First-principles data

formula  symmetry  case  functional  remark  result  experiment
YbCo2Ga2  I4/mmm, #139  -  LDA  -  D(E) averaged from about 0.2 eV below to about 0.2 eV above EF 0.508 states/eV per atom  -
TiCu2Al  P4/mmm  -  r²SCAN  -  D(E) averaged from about 0.2 eV below to about 0.2 eV above EF 0.475 states/eV per atom; average Fermi velocity 5.885 10⁵ m/s; spin polarisation near the Fermi level 10.47 %; Voigt–Reuss–Hill shear modulus 73.66 GPa; VRH-averaged elastic modulus E 187.9 GPa; second-order elastic constant C11 213.8 GPa  -
Pd5Cu4  I4/mmm, #139  (100) plane strained biaxially by -2%  HSE06  -  D(E) averaged from about 0.2 eV below to about 0.2 eV above EF 0.337 states/eV per atom; strain-induced change in total energy 7.973 meV/atom; mean biaxial stress (tension positive) -4.626 GPa  -
Co2VSi2  I4/mmm  on the lattice of Co2ZrSi2  r²SCAN  -  D(E) averaged from about 0.2 eV below to about 0.2 eV above EF 0.661 states/eV per atom; spin polarisation near the Fermi level 12.67 %; Voigt–Reuss–Hill shear modulus 58.22 GPa; VRH-averaged elastic modulus E 152.2 GPa; second-order elastic constant C11 196.1 GPa; second-order elastic constant C12 70.14 GPa  -
HfNbCoSi2  C2/m, #12  (010) plane strained biaxially by +1.5%  HSE06  -  D(E) averaged from about 0.2 eV below to about 0.2 eV above EF 0.385 states/eV per atom; strain-induced change in total energy 6.375 meV/atom; mean biaxial stress (tension positive) 4.339 GPa  -
Sr3Ga2As4  C2/m, #12  under uniaxial strain of -0.5% in the [010] direction  AM05  -  D(E) averaged from about 0.2 eV below to about 0.2 eV above EF 0.080 states/eV per atom  -
Fe2Co2Sn  R-3m, #166  -  HSE06  -  D(E) averaged from about 0.2 eV below to about 0.2 eV above EF 0.314 states/eV per atom; spin polarisation near the Fermi level -35.41 %; maximum local spin moment 3.137 μ_B  -
TiTaRu3Al3  Pmm2, #25  -  vdW-DF2  -  D(E) averaged from about 0.2 eV below to about 0.2 eV above EF 0.680 states/eV per atom  -
AuGa4Sb  R-3m  on the lattice of AuSn4Sb  PBEsol  -  D(E) averaged from about 0.2 eV below to about 0.2 eV above EF 0.519 states/eV per atom  -
Pt4MgGa5  Cm, #8  under uniaxial strain of +2% in the [001] direction  LDA  -  D(E) averaged from about 0.2 eV below to about 0.2 eV above EF 0.272 states/eV per atom  -
L12 FePt3  -  under uniaxial strain of +1.6% in the [111] direction  mBEEF  not the ground state  D(E) averaged from about 0.2 eV below to about 0.2 eV above EF 0.837 states/eV per atom; average Fermi velocity 4.091 10⁵ m/s; spin polarisation near the Fermi level -21.34 %; maximum local spin moment 3.500 μ_B; strain-induced change in total energy 3.287 meV/atom; applied uniaxial stress (σ > 0 for tension) 4.705 GPa  FePt3 (Pm-3m): ordered moment 3.3 μB (for Fe, in the phase with alternating ferromagnetic (110) sheets, on a bulk sample)
AlRh  C2/m  on the lattice of AlCu  LDA  -  D(E) averaged from about 0.2 eV below to about 0.2 eV above EF 0.505 states/eV per atom  -
Fe5Pt4Ni  Pmmm, #47  (001) plane strained biaxially by +3.6%  HSE06  -  D(E) averaged from about 0.2 eV below to about 0.2 eV above EF 0.395 states/eV per atom; spin polarisation near the Fermi level -49.49 %; maximum local spin moment 3.522 μ_B  -
TaRu2In  Fm-3m, #225  [110]–[001] shear strain: +2.25%  r2SCAN+SOC  doubtful: the average over energy may be far from the value at the Fermi level itself, and can even change the other way  D(E) averaged from about 0.2 eV below to about 0.2 eV above EF 0.120 states/eV per atom  -
SrCu4P3  P4/mmm  -  optB86b-vdW  -  D(E) averaged from about 0.2 eV below to about 0.2 eV above EF 0.289 states/eV per atom  -
Sc4SnPTe2  P2/m, #10  -  r2SCAN-L  -  D(E) averaged from about 0.2 eV below to about 0.2 eV above EF 0.406 states/eV per atom  -
Fe5Co2Pd  I-4m2, #119  (001) plane strained biaxially by +1%  PBEsol  -  D(E) averaged from about 0.2 eV below to about 0.2 eV above EF 0.956 states/eV per atom; spin polarisation near the Fermi level -58.56 %; maximum local spin moment 2.666 μ_B; strain-induced change in total energy 0.867 meV/atom; mean biaxial stress (tension positive) 1.500 GPa  -
Ti2VSn  Cmcm  -  PBEsol  -  D(E) averaged from about 0.2 eV below to about 0.2 eV above EF 1.019 states/eV per atom  -
IrPtNi2Al4  I4mm  +3% uniaxial strain along [110], other dimensions held  TM  -  D(E) averaged from about 0.2 eV below to about 0.2 eV above EF 0.475 states/eV per atom  -
BaRh3Zn2  P6/mmm, #191  -  vdW-DF-C09  doubtful: the average over energy may be far from the value at the Fermi level itself, and can even change the other way  D(E) averaged from about 0.2 eV below to about 0.2 eV above EF 1.156 states/eV per atom  -
HfZrAg  I4mm, #107  -  r²SCAN  -  D(E) averaged from about 0.2 eV below to about 0.2 eV above EF 0.428 states/eV per atom; average Fermi velocity 4.611 10⁵ m/s; Voigt–Reuss–Hill shear modulus 49.61 GPa; VRH-averaged elastic modulus E 130.1 GPa; second-order elastic constant C11 181.7 GPa; second-order elastic constant C12 66.32 GPa  -
GeSi8C  R3m, #160  -  rVV10  -  D(E) averaged from about 0.2 eV below to about 0.2 eV above EF 0.052 states/eV per atom  -
Ti2VSi2  P4/mbm, #127  -  r²SCAN  -  D(E) averaged from about 0.2 eV below to about 0.2 eV above EF 0.496 states/eV per atom  -
YPd4Cu2In  R-3m, #166  -  HSE06  doubtful  D(E) averaged from about 0.2 eV below to about 0.2 eV above EF 0.366 states/eV per atom  -